At the r2SCAN level, copper zinc chromium selenide (CuZnCr<sub>4</sub>Se<sub>8</sub>) [F-43m] shows a heat of formation of -0.78 eV per atom.
At the r2SCAN level, the (010) surface of copper palladium sulfide (CuPdS<sub>2</sub>) [Pmna] shows a surface energy of 0.63 J/m².
At the r2SCAN level, strontium iron aluminum oxide (Sr<sub>2</sub>FeAl<sub>3</sub>O<sub>8</sub>) [P2<sub>1</sub>] shows a calculated density of 3.72 g/cm3, a formation energy ΔE<sub>cp</sub> relative to the most competing phases of 30 meV per atom and a crystal binding energy relative to isolated atoms of 5.99 eV per atom.
At the r2SCAN level, MnCuAl2 [P4/mmm] shows a largest local moment of 3.05 μ_B, a magnetic polarization J of 0.00 T, a modulus of the electron spin polarization P(E<sub>F</sub>) of 0.00 % and an energy of the lowest non-ferromagnetic order relative to the ferromagnetic state of -22 meV per magnetic atom.
According to HSE06, 2H-MoSe2 [P63/mmc] has a calculated band gap of 1.47 eV. In the lab, it shows a band gap of 1.1 eV (n-type).
According to r2SCAN, iron gallium oxide (Fe<sub>9</sub>Ga<sub>7</sub>O<sub>24</sub>) [P1] has a largest local moment of 3.81 μ_B, a magnetic polarization J of 0.14 T and an energy of the lowest non-ferromagnetic order relative to the ferromagnetic state of -249 meV per magnetic atom.
According to r2SCAN+rVV10, the (10-2) YSb<sub>3</sub>Se<sub>6</sub> surface [P2<sub>1</sub>/m] has a surface energy of 0.28 J/m².
According to r2SCAN, Sc5ZrCo4 [Cm] has a largest local moment of 1.03 μ_B, a magnetic polarization J of 0.00 T, a modulus of the electron spin polarization P(E<sub>F</sub>) of 0.00 % and an energy of the lowest non-ferromagnetic order relative to the ferromagnetic state of -26 meV per magnetic atom.
According to AFQMC on cohesion (with the RPA's size correction), Ca<sub>4</sub>NH<sub>5</sub> [P-3m1] has an AFQMC cohesive energy of 2.95 eV per atom and a relative correlation contribution to the cohesive energy of 32 %.
At the r2SCAN level, the (012) surface of holmium gallium silicide (Ho<sub>2</sub>GaSi) [P2<sub>1</sub>/m] shows a work function φ of 3.72 eV.
According to r2SCAN, the (101) surface of magnesium beryllium telluride (MgBe<sub>2</sub>Te<sub>3</sub>) [Cc] has a surface energy of 0.37 J/m².
According to r2SCAN, rock-salt yttrium monoarsenide has an elastic shear modulus of 57.6 GPa and a modulus of elasticity in tension of 140 GPa.
According to PBEsol, gamma-Nb<sub>4</sub>N<sub>3</sub> has a heat of formation of -1.17 eV per atom.
At the r2SCAN level, strontium calcium niobium oxide (SrCaNb<sub>2</sub>O<sub>7</sub>) [Cmcm] shows a magnetic moment per atom of 0.00 Bohr magnetons per atom.
According to r2SCAN+rVV10, As<sub>2</sub>Te<sub>5</sub> [Fdd2] has a heat of formation of 0.11 eV per atom.
At the r2SCAN+U level, BaCoO2 [P3121] shows a magnetic moment per atom of 0.00 Bohr magnetons per atom.
According to PBEsol+DMFT at 600 K with a fixed double counting, paramagnetic, iron beryllium silicide (Fe<sub>2</sub>BeSi) [I4/mmm] has an energy gap from paramagnetic DMFT of 0.0 eV, a m*/m<sub>band</sub> (DMFT) of 1.60, a linear specific-heat coefficient γ (DMFT, per f.u.) of 17.2 mJ/(mol K²), a largest equal-time local moment ⟨m_z²⟩^(1/2) from dynamical mean-field theory (DMFT) of 1.68 μ_B and a max. long-lived local moment m<sub>z</sub> (DMFT, PM phase) of 0.45 μ_B.
At the HSE06 level, cesium yttrium copper telluride (CsY<sub>3</sub>Cu<sub>2</sub>Te<sub>6</sub>) [C2/m] shows a calculated E<sub>g</sub> (direct) of 1.38 eV, a calculated density of 5.38 g/cm3 and a formation energy ΔE<sub>cp</sub> relative to the most competing phases of 0 meV per atom.
According to r2SCAN, sellaite (magnesium difluoride) has a calculated band gap of 8.07 eV. In the lab, it shows a band gap of 12.0 eV.
At the HSE06 level, α-lanthanum metaborate shows a volume per atom of 10.6 A^3/atom. As measured, it has a volume of 10.60 Å³/atom (diffraction).
According to G0W0 with spin-orbit coupling, strontium zirconium oxide (Sr<sub>6</sub>ZrO<sub>8</sub>) [Fm-3m] has a calculated band gap of 6.00 eV.
At the HSE06 level, KBaBiO4 [P4/nmm] shows a calculated E<sub>g</sub> (direct) of 2.66 eV.
According to HSE06, C4H2O2SCl2 [C2/c] has a calculated E<sub>g</sub> (direct) of 3.25 eV.
At the r2SCAN level, MnCo<sub>2</sub>Al<sub>4</sub> intermetallic [R-3m] shows a volume per atom of 13.2 A^3/atom.
According to r2SCAN, titanium tantalum nitride (Ti<sub>3</sub>TaN) [Pm-3m] has a calculated density of 7.79 g/cm3, a formation energy ΔE<sub>cp</sub> relative to the most competing phases of 77 meV per atom, a crystal binding energy relative to isolated atoms of 6.16 eV per atom and a density of states at the Fermi energy of 0.52 per eV per atom.
At the r2SCAN level, LaPt2Si2 [P4/nmm] shows a heat of formation of -1.19 eV per atom.
According to HSE06, cesium gold germanide (Cs<sub>3</sub>AuGe<sub>4</sub>) [Pmmn] has a calculated band gap of 1.34 eV.
According to G0W0 with the Wannier-Mott model (from r2SCAN), cadmium beryllium oxide (CdBeO<sub>2</sub>) [I-42d] (remark: estimated for the indirect exciton, with the direct one at 3.31 eV, and with the binding by the Wannier-Mott model) has a calculated optical gap E<sub>opt</sub> from G_0W_0 plus the Bethe-Salpeter equation of 3.20 eV.
According to r2SCAN+DMFT at 600 K with a fixed double counting, Th6Mn23-type Fe<sub>23</sub>Lu<sub>6</sub> [Fm-3m] has a magnetic-ion PDOS normalized to the total DOS at the poorer DMFT gap edge (0 when the gap is absent or determined by a wide band) of 0.00 % and a DMFT lasting moment m averaged over the Fe sites of 1.24 μ_B.
At the r2SCAN level, the (101) surface of silver gallium aluminum selenide (Ag<sub>2</sub>GaAlSe<sub>4</sub>) [I-4] shows a surface energy of 0.36 J/m².
At the r2SCAN level, the (301) surface of magnesium platinum silicide (MgPt<sub>2</sub>Si<sub>2</sub>) [P2<sub>1</sub>/m] shows a surface energy of 1.10 J/m².
According to r2SCAN+rVV10, the (001) surface of sodium platinum selenide (Na<sub>2</sub>PtSe<sub>2</sub>) [Cmc2<sub>1</sub>] has a surface energy of 0.32 J/m².